First-principles data

Within r2SCAN, InCuTi2 (I4/mmm) is found to have an average volume per atom of 16.6 Å^3/atom. Within r2SCAN+rVV10, Au2La3As4 (C2/m) is found to have an average volume per atom of 24.6 Å^3/atom. AlSc3Na4S8 (R-3m) was studied in r2SCAN, where its average volume per atom equals 19.6 Å^3/atom. Mo5W2V5 (C2/m) was studied in r2SCAN, where its average volume per atom equals 14.6 Å^3/atom. U2RaO7 (I41/amd) was studied in r2SCAN, where its average volume per atom equals 15.7 Å^3/atom. Within r2SCAN, AlCu8Si2 (Immm) is found to have an average volume per atom of 12.3 Å^3/atom. CuAc2KO5 (P4/mbm) was studied in r2SCAN, where its average volume per atom equals 16.2 Å^3/atom. InBa2SbTe5 (Pnma) was studied in r2SCAN+rVV10, where its average volume per atom equals 36.2 Å^3/atom. Measurements on it find a volume of 35.34 Å³/atom (153 K, diffraction). ReSc3Y3Te2 (P-62m) was studied in r2SCAN, where its average volume per atom equals 24.9 Å^3/atom. Within r2SCAN+rVV10, Sn2TlKBr6 (R3) is found to have an average volume per atom of 35.3 Å^3/atom. Sn6Au3Co (P21/c) was studied in r2SCAN, where its average volume per atom equals 22.4 Å^3/atom. Fe2BiBa3O8 (P-3m1) was studied in r2SCAN+U, where its average volume per atom equals 16.7 Å^3/atom. Y5SbTe4 (I4/mmm) was studied in r2SCAN+rVV10, where its average volume per atom equals 29.2 Å^3/atom. Sn2Mg2Sr (P4/nmm) was studied in r2SCAN, where its average volume per atom equals 28.1 Å^3/atom. Within r2SCAN, InNi2Ba (P63/mmc) is found to have an average volume per atom of 23.3 Å^3/atom. HfTi3C2 (P-3m1) was studied in r2SCAN, where its average volume per atom equals 14.1 Å^3/atom. Within r2SCAN, AgPd2Ge4 (R-3m) is found to have an average volume per atom of 18.3 Å^3/atom. LaCa4Se5 (I4/mmm) was studied in r2SCAN+rVV10, where its average volume per atom equals 26.4 Å^3/atom. Rh2NiZr3 (Cmmm) was studied in r2SCAN, where its average volume per atom equals 17.2 Å^3/atom. Within r2SCAN, AlAu3Hf (Pm-3m) is found to have an average volume per atom of 17.9 Å^3/atom. Within r2SCAN, Ca8Pt2Sn (C2/m) is found to have an average volume per atom of 30.5 Å^3/atom. Within r2SCAN, TiZrGe (P-62m) is found to have an average volume per atom of 18.1 Å^3/atom. Within r2SCAN, AgZnAl2 (R-3m) is found to have an average volume per atom of 16.0 Å^3/atom. Ti6FeZn2 (P-62m) was studied in r2SCAN, where its average volume per atom equals 15.8 Å^3/atom.